With HSE06, we obtain for orthorhombic Sr2Ca2SO3 (Imm2, orthorhombic) a volume of 18 Å³/atom.
With PBEsol, we obtain for monoclinic TaNb2WMo4 (P2/m, monoclinic) a volume of 16 Å³/atom.
Calculations on monoclinic Co2Ni3Al5 (C2/m, monoclinic) with MACE-MPA-0 (machine-learned potential) yield a volume of 12 Å³/atom.
Calculations on tetragonal GaAs (P42/mnm, tetragonal) with r2SCAN yield a volume of 24 Å³/atom. When GaAs (F-43m) is measured, the volume is 22.59 Å³/atom (diffraction).
Calculations on cubic Pd4MgAl3 (Im-3m, cubic) with PET-OMAD-S (machine-learned potential) yield a volume of 14 Å³/atom.
Calculations on orthorhombic Mg3HfZr2Ni3 (Amm2, orthorhombic) with r2SCAN yield a volume of 17 Å³/atom.
With BEEF-vdW, we obtain for tetragonal Hf2NbMn3 (P4/mmm, tetragonal) (remark: doubtful) a volume of 15 Å³/atom.
With r2SCAN, we obtain for hexagonal Nb2Co3Al (P63/mmc, hexagonal) a volume of 13 Å³/atom.
Calculations on rhombohedral NbW2B6 (R-3m, rhombohedral) with PET-OMAD-S (machine-learned potential) yield a volume of 9 Å³/atom.
With r2SCAN, we obtain for low-cristobalite AlPO4 a volume of 15 Å³/atom. Experiment gives AlPO4 (P3121) a volume of 12.89 Å³/atom (diffraction).
With r2SCAN+rVV10, we obtain for monoclinic Cr2Cu2SbS6 (C2/m, monoclinic) a volume of 21 Å³/atom.
Calculations on monoclinic In3Al2Ga2P2As5 (Cm, monoclinic) with r2SCAN yield a volume of 24 Å³/atom.
Calculations on tetragonal ScHf4Zn5 (P4/mmm, tetragonal) with PET-OMat-S (machine-learned potential) yield a volume of 18 Å³/atom.
Calculations on BaSrTa2N2O4 (Cm) with r2SCAN yield a volume of 14 Å³/atom.
With PBEsol, we obtain for tetragonal SrPdRuGe2 (I-4m2, tetragonal) a volume of 19 Å³/atom.
Calculations on monoclinic La3BiTe2 (C2/m, monoclinic) with PET-OMAD-S (machine-learned potential) yield a volume of 34 Å³/atom.